crystal, symmetry, functional, result, lab value
SbXeF7, #11, r2SCAN+D4, computed minimum direct energy gap 3.67 eV, -
vacancy-ordered double perovskite Cs2PtCl6, Fm-3m, HSEsol, computed minimum direct energy gap 3.51 eV; ρ_calc 4.15 g cm⁻³; energy above the convex hull of competing phases -190 meV per atom, "optical gap 2.16 eV (powder), density 4.197 g/cm³"
LiVCl3, #182, HSE06, computed minimum direct energy gap 4.44 eV; ρ_calc 2.66 g cm⁻³, -
TlRe3Se5, #2, HSE06, computed minimum direct energy gap 0.82 eV, -